Crystal & Space group & Case & measured & Method & Remark & Result \\
\hline
K2AuF4 & C2/m & starting from the C2/m structure & - & PBE & doubtful & unit-cell edge length c 6.661 angstrom; closest interatomic contact involving gold 2.050 angstrom \\
Ba3In2O6 & I4/mmm & -1.6% biaxial strain in the (100) plane & unstrained Ba3In2O6 (I4/mmm): a = 4.192, c = 21.689 Å (diffraction) & PBEsol & doubtful & unit-cell edge length c 21.28 angstrom; shortest center-to-vertex distance in the Ba coordination polyhedron 2.530 angstrom \\
orthorhombic vanadium pentoxide & Pmmn & at p = 2 GPa & V2O5 (Pmmn): a = 11.493, b = 3.562, c = 4.369 Å (powder X-ray diffraction, on the paper's own axes) & PBE+D3(BJ) & doubtful & unit-cell edge length c 4.202 angstrom \\
BaAl4 & I4/mmm & biaxially strained by -3% in the (100) plane & unstrained BaAl4 (I4/mmm): density 3.54 g/cm³ (X-ray density); unstrained BaAl4 (body-centred tetragonal, I4/mmm): a = 4.54, c = 11.16 Å & PBE & - & unit-cell edge length c 10.99 angstrom; crystallographic density Dx 3.564 g/cc; mean nearest-neighbour distance 2.812 angstrom; shortest center-to-vertex distance in the Ba coordination polyhedron 3.484 angstrom; longest Ba bond length in the first coordination shell 3.635 angstrom; out-of-plane strain ε⊥ for the (100) orientation 2.245 % \\
beta-ThNi2P2 & - & biaxially strained by +0.75% in the (100) plane & unstrained ThNi2P2 (P4/nmm): a = 4.085, c = 9.08 Å (Guinier X-ray powder diffraction) & r2SCAN & - & unit-cell edge length c 9.023 angstrom; crystallographic density Dx 8.978 g/cc; mean nearest-neighbour distance 2.449 angstrom; shortest center-to-vertex distance in the P coordination polyhedron 2.273 angstrom; longest P bond length in the first coordination shell 2.368 angstrom; out-of-plane strain ε⊥ for the (100) orientation -0.758 % \\
Rb4Au7Sn2 & R-3m & biaxially strained by +1.5% in the (11-20) plane & unstrained Rb4Au7Sn2 (R-3m): a = 6.801, c = 29.09 Å (diffraction) & PBE & - & unit-cell edge length c 29.98 angstrom; crystallographic density Dx 7.779 g/cc; mean nearest-neighbour distance 2.987 angstrom; shortest center-to-vertex distance in the Au coordination polyhedron 2.659 angstrom; longest Au bond length in the first coordination shell 2.827 angstrom; out-of-plane strain ε⊥ for the (11-20) orientation -1.701 % \\
TiWRuAl2 & I4mm & +2% uniaxial strain along [100] & - & r2SCAN & - & unit-cell edge length c 15.13 angstrom; crystallographic density Dx 8.664 g/cc; mean nearest-neighbour distance 2.638 angstrom; shortest center-to-vertex distance in the W coordination polyhedron 2.673 angstrom; longest W bond length in the first coordination shell 3.189 angstrom; average lateral strain -0.773 % \\
rhombohedral nickel subsulfide & - & -0.8% uniaxial deformation along [11-20] & unstrained Ni3S2 (R32): a = 5.747, c = 7.135 Å (diffraction); unstrained Ni3S2 (heazlewoodite, R32): density 5.82 g/cm³ & PBEsol & - & unit-cell edge length c 7.012 angstrom; crystallographic density Dx 6.225 g/cc; mean nearest-neighbour distance 2.210 angstrom; shortest center-to-vertex distance in the Ni coordination polyhedron 2.209 angstrom; longest Ni bond length in the first coordination shell 2.499 angstrom; average lateral strain 0.273 % \\
Sb4PI & P4mm & - & - & rev-vdW-DF2 & doubtful & unit-cell edge length c 12.05 angstrom; mean nearest-neighbour distance 2.815 angstrom \\
Cu2InGaO4 & P-3m1 & biaxially strained by -1% in the (10-10) plane & - & PBE & - & unit-cell edge length c 11.56 angstrom; crystallographic density Dx 6.123 g/cc; mean nearest-neighbour distance 1.913 angstrom; shortest center-to-vertex distance in the O coordination polyhedron 1.847 angstrom; longest O bond length in the first coordination shell 2.097 angstrom; out-of-plane strain ε⊥ for the (10-10) orientation 1.046 % \\
AlBN2 & P-6m2 & at 1 GPa & - & PBE+D3(BJ) & doubtful & unit-cell edge length c 6.615 angstrom \\
Zn2TeSe & P-4m2 & biaxially strained by +0.5% in the (100) plane & - & PBE & - & unit-cell edge length c 5.969 angstrom; crystallographic density Dx 5.257 g/cc; mean nearest-neighbour distance 2.556 angstrom; shortest center-to-vertex distance in the Se coordination polyhedron 2.524 angstrom; longest Se bond length in the first coordination shell 2.531 angstrom; out-of-plane strain ε⊥ for the (100) orientation -0.308 % \\
PtCoO2 & R-3m & -3% uniaxial deformation along [11-20] & unstrained PtCoO2 (delafossite, R-3m): a = 2.823, c = 17.808 Å (hexagonal setting, powder XRD) & r2SCAN & - & unit-cell edge length c 17.92 angstrom; crystallographic density Dx 11.73 g/cc; mean nearest-neighbour distance 1.915 angstrom; shortest center-to-vertex distance in the Pt coordination polyhedron 2.004 angstrom; longest Pt bond length in the first coordination shell 2.004 angstrom; average lateral strain 0.791 % \\
Mo3TlTe3 & P6_3/m & +0.75% uniaxial deformation along [11-20] & unstrained Mo3TlTe3 (P63/m): a = 9.44, c = 4.59 Å & PBEsol & - & unit-cell edge length c 4.557 angstrom; crystallographic density Dx 8.309 g/cc; mean nearest-neighbour distance 2.831 angstrom; shortest center-to-vertex distance in the Mo coordination polyhedron 2.639 angstrom; longest Mo bond length in the first coordination shell 2.847 angstrom; average lateral strain -0.171 % \\
BiIn3O6 & R3 & +2.4% biaxial strain in the (11-20) plane & - & PBE & - & unit-cell edge length c 15.35 angstrom; crystallographic density Dx 7.449 g/cc; mean nearest-neighbour distance 2.193 angstrom; shortest center-to-vertex distance in the Bi coordination polyhedron 2.319 angstrom; longest Bi bond length in the first coordination shell 2.501 angstrom; out-of-plane strain ε⊥ for the (11-20) orientation -2.299 % \\
NiCuAl & P3m1 & biaxially strained by +3.6% in the (10-10) plane & - & PBEsol & - & unit-cell edge length c 6.176 angstrom; crystallographic density Dx 6.606 g/cc; mean nearest-neighbour distance 2.493 angstrom; shortest center-to-vertex distance in the Cu coordination polyhedron 2.553 angstrom; longest Cu bond length in the first coordination shell 2.743 angstrom; out-of-plane strain ε⊥ for the (10-10) orientation -3.359 % \\
Zr5AgSb3 & P6_3/mcm & +1.6% uniaxial deformation along [11-20] & - & PBE & - & unit-cell edge length c 5.883 angstrom; crystallographic density Dx 7.868 g/cc; mean nearest-neighbour distance 2.918 angstrom; shortest center-to-vertex distance in the Sb coordination polyhedron 2.964 angstrom; longest Sb bond length in the first coordination shell 3.140 angstrom; average lateral strain -0.384 % \\
Au4C2N3F3 & P-62m & - & - & PBE+D3(BJ) & doubtful & unit-cell edge length c 9.088 angstrom \\
Zr3Se4Te2 & P-3m1 & - & - & PBE+D3(BJ) & doubtful & unit-cell edge length c 18.64 angstrom \\
4H-silicon carbide & - & biaxially strained by -0.5% in the (10-10) plane & unstrained SiC (4-layer polytype, P63mc): density 3.21 g/cm³ (ceramic, sintered, mixed 4H/6H, powder with 0.6 wt% O); unstrained SiC (4H, P63mc): a = 3.073, c = 10.053 Å (300 K, X-ray diffraction) & PBEsol & - & unit-cell edge length c 10.03 angstrom; crystallographic density Dx 3.243 g/cc; mean nearest-neighbour distance 1.880 angstrom; shortest center-to-vertex distance in the Si coordination polyhedron 1.879 angstrom; longest Si bond length in the first coordination shell 1.888 angstrom; out-of-plane strain ε⊥ for the (10-10) orientation 0.175 % \\
Sn5Si9 & R3m & +1.2% uniaxial deformation along [11-20] & - & PBE & - & unit-cell edge length c 71.47 angstrom; crystallographic density Dx 3.885 g/cc; mean nearest-neighbour distance 2.476 angstrom; shortest center-to-vertex distance in the Si coordination polyhedron 2.352 angstrom; longest Si bond length in the first coordination shell 2.631 angstrom; average lateral strain -0.273 % \\
Y2Sc3N5 & R-3m & biaxially strained by -2.25% in the (10-10) plane & - & PBEsol & - & unit-cell edge length c 39.18 angstrom; crystallographic density Dx 5.294 g/cc; mean nearest-neighbour distance 2.257 angstrom; shortest center-to-vertex distance in the N coordination polyhedron 2.236 angstrom; longest N bond length in the first coordination shell 2.364 angstrom; out-of-plane strain ε⊥ for the (10-10) orientation 1.217 % \\
AuCoAs2 & P-3m1 & biaxially strained by -1.5% in the (10-10) plane & - & PBE & - & unit-cell edge length c 5.248 angstrom; crystallographic density Dx 9.959 g/cc; mean nearest-neighbour distance 2.473 angstrom; shortest center-to-vertex distance in the Co coordination polyhedron 2.422 angstrom; longest Co bond length in the first coordination shell 2.624 angstrom; out-of-plane strain ε⊥ for the (10-10) orientation 2.268 % \\
Zr2Nb2MoC5 & R-3m & -1.5% biaxial strain in the (11-20) plane & - & PBE & - & unit-cell edge length c 38.62 angstrom; crystallographic density Dx 7.565 g/cc; mean nearest-neighbour distance 2.226 angstrom; shortest center-to-vertex distance in the C coordination polyhedron 2.190 angstrom; longest C bond length in the first coordination shell 2.330 angstrom; out-of-plane strain ε⊥ for the (11-20) orientation 0.972 % \\